Calculated properties

crystal	space group	method	computed band-gap energy [eV]	measured
hexagonal Pd$_{3}$Mn	P6$_{3}$/mmc	r2SCAN	0.00	-
orthorhombic GaInF$_{4}$	Pnma	DD-r2SCANH with spin-orbit coupling	3.87	-
hexagonal Rh$_{6}$TiZr	P6$_{3}$/mmc	r2SCAN	0.00	-
monoclinic W$_{3}$Sc$_{2}$Li$_{2}$TeO$_{16}$	P2	DD-r2SCANH with spin-orbit coupling	5.11	-
ZrSnO3	P21/c	HSE06	3.01	-
monoclinic ScTlSiSeS$_{3}$	P2$_{1}$	HSE06	3.02	-
3R-MoS$_{2}$	-	HSE06	1.43	-
cubic V$_{2}$SnO$_{7}$	Pa$\bar{3}$	HSE06	4.27	-
orthorhombic CdMgS$_{2}$	Pna2$_{1}$	G0W0 with spin-orbit coupling	3.94	-
orthorhombic ZnPb$_{2}$TeF$_{4}$	Pmn2$_{1}$	HSE06	2.77	-
rhombohedral MnZnTe$_{2}$	R3m	HSE06+D3	2.35	MnZnTe2 (alloy, F-43m): optical gap 2.0 eV (UV-vis-NIR absorption edge)
tetragonal GaInN$_{2}$	P$\bar{4}$m2	HSE06	1.11	In0.5Ga0.5N (alloy, wurtzite, P63mc): band gap 1.75 eV (film, 295 K, optical absorption)